First-principles data

V2Ni3 (Cmcm, no. 63) by r2SCAN -> magnetization M 0.40 μB per atom
LaNi2Ga (R-3m, no. 166) by SevenNet-l3i5 (machine-learned potential) (remark: without LO-TO splitting) -> top zone-centre optical mode 230 cm-1
La2Rh3GaSi4 (P-4m2), neutral Si vacancy (site 3 of 3), 30-atom cell, from the pure elements by HSE06 (remark: doubtful: it includes the strain energy of another functional's geometry) -> ΔE_f 2.31 eV
Mo4S2TeSe5 (Pm, no. 6) by r2SCAN+rVV10 -> E_f -0.76 eV atom⁻¹
GdLuO3(001) surface (Pnma, no. 62), 11.2 Å film by HSE06 -> largest on-site spin moment 6.936 μ_B
orthorhombic Cu2ZnSiSe4, In dopant on a Si site, 1 in 4 by SevenNet-l3i5 (machine-learned potential) -> energy of substitution -0.04 eV
beta1-Cu3Al (Fm-3m), Li substituting for Cu (next to 4 Al and 4 Cu), 4.17% Li by vdW-DF3-opt2 -> DOS within ~0.4 eV of E_F 0.274 states/eV per atom
Ta3NbSe8 (P-3m1, no. 164) by HSE12s -> DOS within ~0.4 eV of E_F 0.430 states/eV per atom
Rh2CoSn (I4/mmm), (100) surface, 4.0 Å film by PBEsol+SOC -> DOS within ~0.2 eV of E_F 1.247 states/eV per atom, largest on-site spin moment 1.846 μ_B, maximum absolute local orbital moment 0.078 μ_B
CdBr2 (P63mc, no. 186), nanosheet, 4 layers by mTASK -> E_vac − E_VBM 7.87 eV
KAlSe2 (C2/c) by HSE06 -> absorption edge at α = 10 μm⁻¹ 4.810 eV, power reflection coefficient at 589 nm 11.65 %, RI at 589 nm 2.037, extinction coefficient κ (λ = 589 nm) 0.000, RI at 193 nm 2.538, extinction coefficient κ (λ = 193 nm) 1.172
TiMnRhCo (F-43m) by LDA (remark: doubtful: it includes the strain energy of another functional's geometry) -> E_f -0.28 eV atom⁻¹
In2SbTe (P4/mmm) by PBEsol -> DOS within ~0.2 eV of E_F 0.332 states/eV per atom, mean Fermi speed 10.06 10⁵ m/s, G_VRH 23.88 GPa, Young's modulus (Voigt–Reuss–Hill average) 62.35 GPa, elastic modulus C11 78.65 GPa, elastic modulus C12 54.04 GPa
La2Rh4NiAs3 (C222, no. 21), Pb dopant on an As site (4-fold site), 1 in 9 by PBEsol+DMFT -> largest local d moment surviving at long times in the paramagnet 0.344 μ_B, maximum short-time (τ = 0) d-shell moment 1.218 μ_B
Zn2AlNO2 (Cmc21, no. 36), Ga dopant on an Al site, 1 in 6 by r2SCAN+rVV10 (remark: doubtful: it includes the strain energy of another functional's geometry) -> energy of substitution 2.38 eV
MgCuAs(11-20) surface (P3m1, no. 156), 8.2 Å film by HSE03 -> electron affinity χ 4.03 eV
Ba2ZnO3 (C2/c, no. 15), Sc dopant on a Ba site (site 2 of 2), 1 in 8 by MACE-MPA-0+D3(BJ) (machine-learned potential) -> energy of substitution -1.02 eV
Cs2SrSn2Se4 (C2/m, no. 12), neutral Sn antisite on the Se site (7-fold site), 27-atom cell, from the pure elements by r2SCAN -> ΔE_f 3.59 eV
SrPt4As6 (C2/c, no. 15) by r2SCAN -> lattice parameter a 8.640 angstrom, lattice parameter b 8.371 angstrom, lattice parameter c 12.04 angstrom [experiment: a = 8.582 Å (X-ray diffraction, on the paper's own axes)]
BeZnTe2(010) surface (Pna21, no. 33), 4.1 Å film by HSE06 -> surface energy 0.24 J m⁻²
YCuOSe (P4/nmm, no. 129), Ni dopant on a Cu site, 1 in 8 by HSE06 (remark: doubtful) -> calculated maximum bandgap in the neighbourhood of the Fermi energy 2.191 eV [experiment: undoped YCuOSe (P4/nmm): optical gap 2.58 eV (polycrystal, bulk sample)]
U2Pd2Sn(100) surface (P4/mbm, no. 127), 3.7 Å film by r2SCAN -> DOS within ~0.2 eV of E_F 1.082 states/eV per atom, spin polarization near E_F 45.82 %, largest on-site spin moment 2.613 μ_B
WMoSi2(110) surface (P4mm, no. 99), 11.2 Å film by r2SCAN -> mean nearest-neighbor separation 2.556 angstrom, film thickness measured between the outermost atomic centers 9.173 angstrom, closest atom–atom distance 2.520 angstrom
Mg4MnPd5(110) surface (P4/mmm, no. 123), 6.4 Å film by PBEsol (remark: not the ground state) -> spin polarization near E_F -8.27 %, largest on-site spin moment 4.090 μ_B